Simulation summary

BeZnTeSe in No. 1 / r²SCAN / static dielectric constant: 9
Pb<sub>4</sub>SnS<sub>3</sub>Se<sub>2</sub> in No. 44, biaxially strained by -3% in the (100) plane / r²SCAN / energy relative to the unstrained cell: 16.93 meV/atom / mean in-plane stress, positive in tension: -3.453 GPa
CsLuTeSe in No. 160 / TASK / mean electron effective mass: 0.49 m_e
Al<sub>3</sub>B<sub>3</sub>P<sub>4</sub>As<sub>2</sub> in No. 156 / r²SCAN-L / hole mass (harmonic mean over directions): 0.382 m_e
Zr<sub>8</sub>Co<sub>2</sub>NiPt in No. 89 / HSE03 / volume: 19 Å³/atom
lead(II) telluride (PbTe) in No. 194, -1.6% uniaxial deformation along [11-20] / r²SCAN / volume: 35 Å³/atom; vs experiment: unstrained PbTe (Fm-3m): volume 33.36 Å³/atom (120 K, diffraction)
Cs2Al2P2S in C2/m / GGA-PBEsol / volume: 27 Å³/atom
W<sub>3</sub>RuN<sub>4</sub> in No. 164 / r²SCAN / formation energy: -0.1 eV/atom
BaSrIn<sub>4</sub>S<sub>4</sub>Se<sub>4</sub> in No. 21, under an applied pressure of 4 GPa / PET-OMAD-S (machine-learned potential) / volume: 25 Å³/atom
LiCNS in No. 160 / rev-vdW-DF2 / elastic constant C13: 11.91 GPa / elastic constant C33: 66.80 GPa / elastic constant C44: 2.79 GPa / Poisson's ratio (Hill average): 0.373 / longitudinal speed of sound in a polycrystal: 4.193 km/s / transverse speed of sound in a polycrystal: 1.890 km/s
SiAsN in P213 / PET-OMAD-S (machine-learned potential) / shear modulus (Hill average): 87.14 GPa / Young's modulus (Hill average): 220.7 GPa / highest zone-centre vibration of the computed cell: 628.1 cm⁻¹ / energy of mixing from SiN2 and SiAs2 in the Pa-3 structure: 441.3 meV/atom / Poisson's ratio (Hill average): 0.267 / longitudinal speed of sound in a polycrystal: 7.149 km/s
HfIr2B2 in I4/mmm / HSE / calculated band gap: 0.0 eV